With r2SCAN, we obtain for In3Al3AsSb5 (Pmm2) (+2% biaxial strain in the (001) plane) a lattice parameter along the a axis of 4.523 Å, a b-axis lattice constant of 4.540 Å, a c lattice constant of 18.44 Å, a ρ of 4.863 g/cc, a nearest-neighbor distance averaged over all atoms of 2.699 Å and a shortest Sb–neighbor distance in the first coordination shell of 2.691 Å.

Calculations on PtNi7Ge7Si (Cm) (+1.6% biaxial strain in the (001) plane) with PBEsol yield a lattice parameter along the a axis of 11.72 Å, a b-axis lattice constant of 7.019 Å, a c lattice constant of 5.271 Å, a ρ of 8.754 g/cc, a nearest-neighbor distance averaged over all atoms of 2.338 Å and a shortest Ge–neighbor distance in the first coordination shell of 2.314 Å.

With rev-vdW-DF2, we obtain for Ga2ScB3N6 (R3) (at 3 GPa) a lattice parameter along the a axis of 4.951 Å, a c lattice constant of 17.72 Å, a ρ of 3.984 g/cc, a nearest-neighbor distance averaged over all atoms of 1.579 Å and an average of the 3 shortest interatomic distances from the Sc site of 2.114 Å.

Calculations on hcp Au (P63/mmc) with PBE yield a lattice parameter along the a axis of 2.921 Å, a c lattice constant of 4.873 Å, a ρ of 18.16 g/cc, a nearest-neighbor distance averaged over all atoms of 2.921 Å, a shortest Au–neighbor distance in the first coordination shell of 2.921 Å and a distance from Au to its farthest first-shell neighbor of 2.963 Å. In experiments on Au (P63/mmc), a = 2.9, c = 4.88 Å (diffraction). In experiments on Au (fcc, Fm-3m), the density is 19.32 g/cm³ (273 K).

Calculations on MnNi3O4 (P2/m) (+2% biaxial strain in the (001) plane) with PBEsol yield a lattice parameter along the a axis of 3.034 Å, a b-axis lattice constant of 5.989 Å, a c lattice constant of 4.091 Å, a ρ of 6.591 g/cc, a nearest-neighbor distance averaged over all atoms of 2.046 Å and a shortest O–neighbor distance in the first coordination shell of 2.046 Å.

Calculations on Rb2AgMn3F12 (R-3m) with PBE+U yield a lattice parameter along the a axis of 7.695 Å and a c lattice constant of 17.40 Å.

With PBEsol, we obtain for Sr2HfTiO6 (I4/m) a lattice parameter along the a axis of 5.600 Å, a c lattice constant of 8.051 Å, a ρ of 6.545 g/cc, a nearest-neighbor distance averaged over all atoms of 2.096 Å, a shortest Sr–neighbor distance in the first coordination shell of 2.589 Å and a distance from Sr to its farthest first-shell neighbor of 3.081 Å.

With PBE, we obtain for YbMg2Bi2 (P-3m1) (-2.4% biaxial strain in the (0001) plane) a lattice parameter along the a axis of 4.651 Å, a c lattice constant of 7.775 Å, a ρ of 7.291 g/cc, a nearest-neighbor distance averaged over all atoms of 2.967 Å, a shortest Bi–neighbor distance in the first coordination shell of 2.894 Å and a distance from Bi to its farthest first-shell neighbor of 3.256 Å. As measured, unstrained YbMg2Bi2 (P-3m1) has a = 4.732, c = 7.652 Å (single crystal, single-crystal X-ray diffraction at 200 K).